HfZr6In (Amm2); N12 (remark: doubtful: it includes the strain energy of another functional's geometry); ΔHf: -0.1 eV atom⁻¹
Mg4In3Ge (P4/mmm); MS1; ΔHf: -0.2 eV atom⁻¹
Cd2TiO4 (P4322); PBEsol; V/N: 13 Å³ per atom
MgTe (F-43m), -1.5% uniaxial strain along [111]; revPBE0; calculated direct band gap: 3.983 eV; median of the energy distribution of optical transitions: 6.526 eV [experimental value: unstrained MgTe (F-43m): band gap = 3.6 eV]
CaYSeS (R3m); PBEsol; mean density of states in a window of roughly ±0.2 eV centred on EF: 0.343 states/eV per atom; avg. Fermi velocity vF: 6.337 10⁵ m/s
CS2 (P4_2/mnm), pressure: 0.5 GPa; rVV10; wavenumber of the lowest-lying optical phonon at the Brillouin zone centre (negative if imaginary): 65.22 cm⁻¹
Pb3SnSeSTe2 (Pm), Pm atomic arrangement with 40% mixed pairs; HSE06; unit-cell parameter a: 7.618 Å; b-axis lattice constant: 4.409 Å; unit-cell edge length c: 14.92 Å; density ρ: 7.422 g cm⁻³; ⟨dNN⟩: 2.954 Å; angle between the a and c axes of the conventional cell: 98.71 °
Cu3As (Pm-3n); LDA (remark: doubtful); mean density of states in a window of roughly ±0.2 eV centred on EF: 0.294 states/eV per atom